{"formula": "AlB₃N₃P", "sg": "#44", "case": "at 1.5 GPa", "xc": "HSE06@PBE", "theoretical band gap E_g [eV]": 1.78}
{"formula": "NbWS₃Te", "sg": "#156", "xc": "PBE+D3(BJ)", "formation energy per atom [eV/atom]": -0.80}
{"formula": "CsAu₃Se₂", "sg": "#164", "xc": "PBE", "formation energy per atom [eV/atom]": -0.50}
{"formula": "SrAl₄", "sg": "#139", "xc": "WC", "density of states within about 0.2 eV of the Fermi energy [states/eV per atom]": 0.253}
{"formula": "SrNaIn₂", "sg": "#225", "xc": "r2SCAN", "cell volume per atom [Å3/atom]": 29.8}
{"formula": "FeSi2", "sg": "P4/mmm", "case": "+1.5% uniaxial strain along [100]", "xc": "rVV10", "density of states within about 0.2 eV of the Fermi energy [states/eV per atom]": 0.418, "⟨v_F⟩ [10⁵ m/s]": 2.178, "strain energy E_s [meV atom⁻¹]": 2.233, "uniaxial stress σ (positive in tension) [GPa]": 3.879}
{"formula": "CrI₂", "sg": "#4", "case": "+1.5% biaxial strain in the (010) plane", "experimental value": "unstrained CrI2 (Cmc21): ordered moment = 2.95 μB (for Cr, 8 K, time-of-flight neutron powder diffraction)", "xc": "r2SCAN+D3(BJ)", "highest spin moment of any atom [Bohr magnetons]": 3.820, "strain energy E_s [meV atom⁻¹]": 2.420, "mean in-plane normal stress in the tension-positive convention [GPa]": 0.777}
{"formula": "defect chalcopyrite ZnGa₂S₄", "xc": "r2SCAN", "cell volume per atom [Å3/atom]": 20.9}
{"formula": "GaAlPSb", "sg": "#156", "xc": "r2SCAN", "cell volume per atom [Å3/atom]": 24.4}
{"formula": "Ga3AlO6", "sg": "Cm", "xc": "GLLB-SC", "remark": "doubtful", "orientationally averaged effective hole mass (harmonic average) [m₀]": 3.992}
{"formula": "CrGeO₄", "sg": "#65", "xc": "revPBE", "remark": "doubtful: it includes the strain energy of another functional's geometry", "formation energy per atom [eV/atom]": -1.58}
{"formula": "SrZrC₄", "sg": "#12", "xc": "SevenNet-0 (machine-learned potential)", "cell volume per atom [Å3/atom]": 14.3}
{"formula": "ScYN2", "sg": "P4/mmm", "xc": "PBEsol", "min. optical phonon freq. at Γ (imag. as negative) [cm⁻¹]": -145.3}
{"formula": "Zn₃SSeTe", "sg": "#156", "case": "+0.75% biaxial strain in the (0001) plane", "xc": "GLLB-SC", "CBM effective mass [m₀]": 0.13}
{"formula": "hexagonal GaN", "case": "-0.5% biaxial strain in the (0001) plane", "xc": "rSCAN", "strain energy E_s [meV atom⁻¹]": 0.968, "mean in-plane normal stress in the tension-positive convention [GPa]": -2.338}
{"formula": "Sn₅Ge₃Pb₂", "sg": "#8", "xc": "PET-MAD-S 1.6 (machine-learned potential)", "min. optical phonon freq. at Γ (imag. as negative) [cm⁻¹]": 26.68}
{"formula": "Li₃Ti₂Zn₃", "sg": "#99", "xc": "LDA", "remark": "doubtful: it includes the strain energy of another functional's geometry", "formation energy per atom [eV/atom]": 0.15}
{"formula": "AsP", "sg": "#36", "xc": "LDA", "K_0 [GPa]": 46}
{"formula": "ZrCrN₂", "sg": "#164", "xc": "PBE", "remark": "not the ground state", "density of states within about 0.2 eV of the Fermi energy [states/eV per atom]": 0.314, "⟨v_F⟩ [10⁵ m/s]": 3.718, "spin polarisation of the electronic states near the Fermi level [%]": 42.27, "highest spin moment of any atom [Bohr magnetons]": 2.503}
{"formula": "Ti₄GaC₂Bi", "sg": "#187", "case": "+1.5% uniaxial strain along [0001]", "xc": "r2SCAN", "density of states within about 0.2 eV of the Fermi energy [states/eV per atom]": 0.455}
{"formula": "In₂AlPAs₂", "sg": "#8", "xc": "PBEsol", "theoretical band gap E_g [eV]": 0.40}
{"formula": "Al₂InGaO₆", "sg": "#146", "xc": "PBEsol", "min. optical phonon freq. at Γ (imag. as negative) [cm⁻¹]": 164.8}
{"formula": "GeFe2O4", "sg": "Fd-3m", "case": "+2.4% biaxial strain in the (110) plane, other dimensions held", "xc": "MACE-MPA-0 (machine-learned potential)", "strain energy E_s [meV atom⁻¹]": 13.95, "mean in-plane normal stress in the tension-positive convention [GPa]": 7.978}
{"formula": "Sr₃CaPtO₆", "sg": "#167", "xc": "MACE-MPA-0 (machine-learned potential)", "remark": "without LO-TO splitting", "highest-frequency Γ mode without LO–TO splitting [cm⁻¹]": 570}
{"formula": "BaSnP₂O₈", "sg": "#12", "case": "-4.5% uniaxial strain along [010]", "experimental value": "unstrained BaSnP2O8 (C2/m): volume = 14.13 Å³/atom (293 K, diffraction)", "xc": "PBE", "cell volume per atom [Å3/atom]": 14.6}
{"formula": "SnHfS₄", "case": "2D sheet", "xc": "optB88-vdW", "remark": "doubtful: the gap is so narrow that the bands may be inverted", "orientationally averaged effective hole mass (harmonic average) [m₀]": 0.310}
{"formula": "Ag₂NiSn", "sg": "#216", "case": "on the lattice of Cu2NiSn", "xc": "LDA", "density of states within about 0.2 eV of the Fermi energy [states/eV per atom]": 0.305, "⟨v_F⟩ [10⁵ m/s]": 10.50, "highest spin moment of any atom [Bohr magnetons]": 0.000}
{"formula": "ScCu₂GaO₄", "sg": "#162", "xc": "MACE-MPA-0 (machine-learned potential)", "cell volume per atom [Å3/atom]": 12.3}
{"formula": "FeSbI", "sg": "#31", "xc": "PBE", "cell volume per atom [Å3/atom]": 23.2}
{"formula": "Ru", "sg": "#229", "xc": "r2SCAN", "density of states within about 0.2 eV of the Fermi energy [states/eV per atom]": 1.789, "⟨v_F⟩ [10⁵ m/s]": 4.031}
{"formula": "Sc6Al2CN", "sg": "Fm-3m", "xc": "PET-OMat-S (machine-learned potential)", "remark": "without LO-TO splitting", "highest-frequency Γ mode without LO–TO splitting [cm⁻¹]": 528}
{"formula": "Li₂VCo₃O₈", "sg": "#160", "xc": "PET-OMat-S (machine-learned potential)", "remark": "without LO-TO splitting", "highest-frequency Γ mode without LO–TO splitting [cm⁻¹]": 753}